According to PBEsol, CsCl-type RbCl (-1.2% biaxial strain parallel to (110)) has a static dielectric constant ε0 of 7.3. Measurements on unstrained RbCl (Fm-3m) find a static permittivity of 4.9 (single crystal, 293 K, at 1 kHz).
At the PBE level, SnGeSiN4 in Pm (-3.6% biaxial strain in the (100) plane) shows an electron effective mass of 0.33 mₑ.
According to PBEsol, LiCrTiO4 in Imma, orthorhombic ((010) plane strained biaxially by +2.4%, remaining dimensions unchanged) has a largest on-site spin moment of 2.627 μB, a total energy per atom referenced to zero strain of 9.595 meV atom⁻¹ and a mean biaxial stress (tension positive) of 6.631 GPa.
According to HSE06@PBE, Ga2AlAs3 in P3m1, trigonal has a theoretical minimum direct energy gap of 1.238 eV.
According to PBEsol, TaV2MoO6 in R3, rhombohedral (uniaxially strained by +1% along [0001], zero transverse strain) has an electronic density of states near the Fermi level (within about 0.2 eV) of 0.415 states/eV per atom, a spin polarization near EF of 74.73 % and a largest on-site spin moment of 1.496 μB.
According to MACE-MPA-0 (machine-learned potential), lonsdaleite (C) (-2% biaxial strain parallel to (0001)) has a lowest zone-center optical phonon frequency (negative if imaginary) of 574.5 cm-1.
At the MACE-MPA-0 (machine-learned potential) level, CoAu2Ag in Pmm2, orthorhombic (+1% biaxial strain parallel to (001)) shows a total energy per atom referenced to zero strain of 1.491 meV atom⁻¹ and a mean biaxial stress (tension positive) of 1.446 GPa.
According to LDA, Y2ScAlO6 in P-6m2, hexagonal (+0.5% biaxial strain parallel to (0001)) has a theoretical band gap of 3.09 eV.
At the PET-OMAD-S (machine-learned potential) level, L12 Pt3Pb in Pm-3m shows a cell volume per atom of 16.8 Å³ per atom. As measured, Pt3Pb (Pm-3m) has a volume of 16.71 Å³/atom (diffraction).
According to PBEsol, Na2HgSn in F-43m, cubic has a heat of formation of -0.24 eV atom⁻¹.
At the RPBE level, body-centered tetragonal In (P = 2 GPa) shows an electronic density of states near the Fermi level (within about 0.2 eV) of 0.458 states/eV per atom and an average Fermi velocity of 14.64 10⁵ m/s.
According to PBE, Ca4SbBiO in I4mm, tetragonal has a cell volume per atom of 26.5 Å³ per atom.
According to r2SCAN+rVV10, MgGe2ZrO5 in P3m1, trigonal ((0001) plane strained biaxially by +1.5%, remaining dimensions unchanged) has a theoretical band gap of 1.33 eV.
According to PBE, KAu3S2 in C2/m (+0.75% uniaxial strain along [001]) (remark: doubtful: it relaxed to a cell whose proportions differ from the given one's by over 8%) has an orientationally averaged effective hole mass (harmonic average) of 2.025 mₑ, a total energy per atom referenced to zero strain of 0.047 meV atom⁻¹ and a uniaxial stress (tension positive) of 0.070 GPa.
According to LDA, ordered Cd0.5Zn0.5Te in R3m, rhombohedral has a theoretical minimum direct energy gap of 0.775 eV.
At the PBE level, ScGa3O6 in R3 shows a theoretical density of 5.523 g/cm^3, an average nearest-neighbor distance of 1.964 Å, a unit cell dimension a of 5.133 Å, a lattice parameter c of 13.84 Å and a ⟨d⟩ from the Sc site to its 6 NNs of 2.125 Å.
According to PBEsol, YBiV2O8 in I-4m2, tetragonal (+3% biaxial strain parallel to (110)) has a theoretical minimum direct energy gap of 2.967 eV. When unstrained Bi0.5Y0.5VO4 (alloy, I41/amd) is measured, the band gap is 2.7 eV (diffuse reflectance onset).
According to LDA, CrAsO4 in Cmcm, orthorhombic (remark: not the ground state; doubtful: the gap is so narrow that the bands may be crossed or inverted) has a theoretical band gap of 0.06 eV.
According to SevenNet-l3i5 (machine-learned potential), YTaAg2Cu8 in R3m, rhombohedral has a B0 of 131 GPa.
According to PBE+D3(BJ), 1T-TiTe2 in P-3m1 (on the lattice of ZrTe2) has an electronic density of states near the Fermi level (within about 0.2 eV) of 0.486 states/eV per atom and an average Fermi velocity of 3.602 10⁵ m/s.
At the SevenNet-0 (machine-learned potential) level, AgNdO2 in I41/amd, tetragonal shows a cell volume per atom of 16.1 Å³ per atom.
At the HSE06 level, CdMnSeTe in Cm shows a largest on-site spin moment of 4.287 μB.
At the MACE-MPA-0 (machine-learned potential) level, W2In2PC in Amm2, orthorhombic (remark: without LO-TO splitting) shows a highest-frequency Γ mode without LO–TO splitting of 381 cm-1.
At the PBE level, a 2D form of GaSe shows a lowest zone-center optical phonon frequency (negative if imaginary) of 52.31 cm-1.
At the PET-MAD-S 1.6 (machine-learned potential) level, OsRuAs4 in P2/m (-1.5% uniaxial strain along [001]) (remark: without LO-TO splitting) shows a highest-frequency Γ mode without LO–TO splitting of 318 cm-1.
According to PBE+U, ilmenite-type MnTiO3 has a heat of formation of -2.96 eV atom⁻¹. When MnTiO3 (R-3) is measured, the formation enthalpy is -1360.1 kJ/mol, or -2.8193 eV/atom (pyrophanite, 298.15 K).
At the HSE06@PBE level, W2TeO9 in Cmmm, orthorhombic shows a theoretical minimum direct energy gap of 3.240 eV.
According to SevenNet-l3i5 (machine-learned potential), GeBi2Se2Te2 in I-4m2 (remark: without LO-TO splitting) has a highest-frequency Γ mode without LO–TO splitting of 136 cm-1.
According to revTPSS, ordered W0.5Mo0.5Ge0.25Si1.75 in P4mm, tetragonal has an electronic density of states near the Fermi level (within about 0.4 eV) of 0.120 states/eV per atom.
According to r2SCANh, ordered HgS0.25Se0.75 in P3m1, trigonal (in the Cd4SSe3 lattice) (remark: doubtful: the k-mesh, or the interpolation on it, may be too coarse) has a theoretical band gap of 0.25 eV.
According to GFN1-xTB (tight binding), zinc-blende InP in F-43m (+2.4% uniaxial strain along [001], other dimensions held) has a total energy per atom referenced to zero strain of 4.241 meV atom⁻¹ and a uniaxial stress (tension positive) of 2.097 GPa.
At the MACE-MPA-0 (machine-learned potential) level, TiSiO4 in P2, monoclinic shows a lowest zone-center optical phonon frequency (negative if imaginary) of -62.84 cm-1.